First-principles data

KCuZnO2 (space group C2/m); MACE-MPA-0 (machine-learned potential); volume: 16.4 A^3/atom
O1-NiO2 (space group P-3m1), -3% uniaxial strain along [0001]; r2SCAN+D3(BJ); strain energy per atom: 1.205 meV/atom; uniaxial stress (tension positive): -1.409 GPa
Cu2MnSn (space group Fm-3m), spins parallel; DFT-HSE06; total magnetic moment per atom: 1.08 Bohr magnetons per atom [experiment: Cu2MnSn (Heusler, Fm-3m): saturation moment per atom 1.03 μB (0 K)]
Zn3CdSe4 (space group Cm); DFT-r2SCAN; formation energy: -0.81 eV/atom
TaMo6 (space group I4/mmm); EAM (force field); isotropic shear modulus μ (Hill approximation): 113.5 GPa; polycrystalline Young's modulus (Hill): 296.0 GPa; C11: 410.8 GPa; C12: 171.2 GPa; C13: 172.3 GPa; C33: 413.2 GPa
Pb3O4 (space group Pbam); DFT-r2SCAN; calculated smallest direct gap: 1.885 eV
BeHg4S5 (space group R3m); PET-OMat-S (machine-learned potential); isotropic shear modulus μ (Hill approximation): 11.28 GPa; polycrystalline Young's modulus (Hill): 31.60 GPa; C11: 59.81 GPa; C12: 48.30 GPa; C13: 41.89 GPa; C33: 108.6 GPa
CaCu3PdZn2 (space group Fmm2), biaxial ε∥ = -0.8%, (001) plane; DFT-r2SCAN; lattice parameter a: 4.963 Å; length of lattice vector b: 9.204 Å; unit-cell parameter c: 9.197 Å; ρ_calc: 7.398 g/cm3; average nearest-neighbor distance ⟨dNN⟩: 2.530 Å; distance from palladium to the closest atom in its first coordination shell: 2.551 Å
silver thioaluminate (space group Amm2); HSEsol; calculated smallest direct gap: 1.035 eV [experiment: AgAlS2 (I-42d): band gap 3.13 eV (single crystal, room-temperature gap)]
AlTaSe4 (space group P2/m); rev-vdW-DF2; formation energy: -0.72 eV/atom
SrLa2Zn3Ag3 (space group P-62m); PET-OMat-S (machine-learned potential) (remark: without LO-TO splitting); ω_max(Γ): 155 cm⁻¹
Ca2PtAu (space group Amm2), uniaxial strain ∥ [100]: +1.2%; DFT-r2SCAN; maximum distance from Ca to its first-shell neighbors: 3.074 Å; mean strain normal to the load axis: -0.470 %